First-principles data

At the HSE06 level, the (100) surface of TiRhPtZn [I-4m2] (10.0 Å film) (remark: doubtful: it includes the strain energy of another functional's geometry) shows a surface energy per unit area of 2.41 J/m^2. At the HSE06 level, a N_O center (site 3 of 3) in O₅PW [C2/c] (substituted fraction x = 1/20) shows a substitution energy E_sub of 2.20 eV. According to GGA-PBEsol, a Rb_Cs center in cesium strontium cadmium arsenide Cs₂SrCdAs₂ [P4̄m2] (substituted fraction x = 1/8) has a substitution energy E_sub of 0.11 eV. According to GGA-PBEsol, VMnFeAl [F-43m] has a net magnetization of 0.24 μ_B/atom. In the lab, VMnFeAl (F-43m) shows a saturation moment per atom of 0.21 μB (quaternary Heusler with Fe/Mn disorder, 3 K, isothermal magnetization). According to HSE06+D3, Hf2TiS4Se2 [C2/m] has an average volume per atom of 22.6 Å³ per atom. At the GGA-PBEsol level, an Al_Ga[0] center in indium gallium aluminum arsenide InGa₂AlAs₄ [C2/m] (32-atom host supercell, chemical potentials taken from the elemental phases) shows a ΔEf of -0.44 eV. At the HSE06 level, the (100) face of potassium silver indium chloride KAgInCl₆ [C2] (film thickness 13.8 Å) shows an E_vac − E_VBM of 6.79 eV. At the HSEsol level, a V_Hf[0] center in intermetallic HfZrMoZn [F4̄3m] (32-site supercell) shows a mean density of states in a window of roughly ±0.4 eV centred on EF of 0.639 states/eV per atom. At the r²SCAN level, the (100) surface of Cs2IrClBr5 [I4mm] (3.7 Å film) shows an average nearest-neighbour interatomic distance of 2.711 angstrom, an extent of the slab's atomic coordinates along the surface normal of 3.538 angstrom and a minimum nearest-neighbour distance of 2.377 angstrom. According to SG4, the (101̄0) face of calcium nickel indium germanide Ca₃NiIn₃Ge₂ [P6̄2m] (film thickness 18.9 Å) has a mean density of states in a window of roughly ±0.2 eV centred on EF of 0.478 states/eV per atom. At the PET-OMat-S (machine-learned potential) level, a Sb_Ni[0] center in nickel gold antimonide Ni₃AuSb₈ [R3̄] (48-atom host supercell, chemical potentials taken from the elemental phases) shows a ΔEf of 1.49 eV. According to HSE06, the (100) face of intermetallic SrIn₈ [I4/mmm] (film thickness 19.6 Å) has a calculated band gap Eg of 0.00 eV.